formula	symmetry	system	theory	volume per atom [Å³ per atom]	experimental value
ordered Hf₀.₈Ti₀.₂SeTe	P3m1	under uniaxial strain of -0.75% in the [11̄00] direction	rev-vdW-DF2	26.6	-
GaLaBi₂O₆	R3	-	DFT-PBEsol	14.6	-
Au3AgIn4	R3	-	SevenNet-l3i5 (machine-learned potential)	22.0	-
MgSe	R3̄m	-	HSE06+D3	28.8	-
SnAg₃Te₄	Pmn2₁	-	DFT-PBEsol	31.5	-
C22H14N2O2S	C2/c	+0.8% biaxial strain in the (100) plane	r²SCAN+D3(BJ)	10.4	unstrained C22H14N2O2S (C2/c): volume = 10.67 Å³/atom (293 K, diffraction)
Al4SnGeTe2	I-4	+1.2% uniaxial strain along [110]	MACE-MPA-0 (machine-learned potential)	29.1	-
C₄H₂N₁₀O₇	Pc	under an applied pressure of 6 GPa	HSE06+D3(BJ)	9.0	C4H2N10O7 (Pc) at ambient pressure: volume = 10.80 Å³/atom (173 K, diffraction)
BiPb₂SbTe₅	P1	-	PET-MAD-S 1.6 (machine-learned potential)	36.5	-
Ti₂BaO₅	C2/m	under an applied pressure of 4 GPa	DFT (r2SCAN)	12.4	Ti2BaO5 (C2/m) at ambient pressure: volume = 12.68 Å³/atom (diffraction)
ordered In₀.₂₅Ga₀.₇₅Ni	R3̄m	under uniaxial strain of +3% in the [112̄0] direction	DFT-PBEsol	12.8	-
AuCu2GaS4	I-42m	-1% biaxial strain in the (001) plane	PET-OMat-S (machine-learned potential)	19.5	-
AlPd₃	Pm3̄m	-	DFT (r2SCAN)	14.5	-
AuPdPt₂Mg₄	R3̄m	-	EAM (force field)	18.1	-
V4AuAlC2	P-6m2	-	OFR2	12.0	-
GeSi₅	C222	-	MACE-MPA-0 (machine-learned potential)	20.9	-
HfZr5C6	C2/m	+2.25% biaxial strain in the (100) plane	PET-OMAD-S (machine-learned potential)	13.0	-
G-phase Al₁₂Mn	-	under an applied pressure of 10 GPa	PET-OMAD-S (machine-learned potential)	14.4	-
Cu₄Al₃	I4/mmm	-	DFT (r2SCAN)	12.8	-
Sc4ZrAg5	P4/mmm	-	PET-OMAD-S (machine-learned potential)	19.3	-
BiSnCo	R3̄m	-	HSE06+D3(BJ)	20.1	-
Al₅B₂N₅P₂	R3m	-	r²SCAN+rVV10	10.5	-
CuCo₂NbTi	P4₂/mnm	-	DFT-PBEsol	13.2	-
ZrTe	Fm3̄m	-	DFT (r2SCAN)	25.3	ZrTe (P-6m2): volume = 23.68 Å³/atom (diffraction)